DFT results

GaBP2 (R3m), (11-20) surface, 7.1 Å film | r2SCAN | VBM depth below vacuum: 5.6 eV
(110)-oriented Fe₂CoNi₂ surface (I4mm), 3.5 Å film | MEAM (force field) | surface energy σ: 2.0 J/m^2
InP, (110)-oriented slab, about 8 Å thick, with N for the outermost P | PBEsol | computed electronic band gap: 0.2 eV
Pb5Se3Te2 (C2/m), (100) surface, 12.9 Å film | PW91 | computed minimum vertical band gap: 0.658 eV
AgAlSSe (Cc) | LDA | enthalpy of formation: -0.7 eV/atom
NaBi (P4/mmm) | optB88-vdW | V/N: 30 A^3/atom
(0001)-oriented BaPb₃ surface (R3̄m), 14.3 Å film | PET-OMAD-S (machine-learned potential) | surface energy σ: 0.3 J/m^2
SnSi₂Ge (Fmm2) | r2SCAN | V/N: 25 A^3/atom
B1 NaF | r2SCAN | V/N: 12 A^3/atom [experimental value: volume 12.44 Å³/atom (303 K, diffraction)]
Al₂CoCu (P4/mmm) | SevenNet-0 (machine-learned potential) | enthalpy of formation: -0.4 eV/atom
MgAu₂PbSn₂ (R3m), Cd replacing Pb (Cd_Pb), 1 in 4 | PET-OMat-S (machine-learned potential) | substitution energy: -0.2 eV
GeSiS₃O (P1) | MACE-MPA-0 (machine-learned potential) | S-wave velocity of the polycrystalline material: 2.495 km s⁻¹ | elastic Debye temperature θD: 292.2 K
brucite H2MgO2 (P-3m1), neutral H vacancy, 45-atom cell | rVV10 | net μ_spin per cell: 1 Bohr magnetons | highest spin magnetic moment among all atomic sites: 0.704 Bohr magnetons
RbMnSb (P4/nmm), under -1.5% of biaxial strain in the (001) plane (on the ordered crystal's own axes) | PBEsol | highest spin magnetic moment among all atomic sites: 3.737 Bohr magnetons [experimental value: unstrained RbMnSb (P4/nmm): ordered moment 4.22 μB (for Mn, at 9.9 K, by neutron diffraction)]
(112̄0)-oriented Al₂CS surface (R3m), 10.4 Å film | SevenNet-0 (machine-learned potential) | surface energy σ: 0.9 J/m^2
(112̄0)-oriented TiBi₂AlO₆ surface (R3̄), 5.5 Å film | PBEsol (remark: doubtful: the gap is so narrow that the bands may be crossed or inverted) | computed minimum vertical band gap: 0.432 eV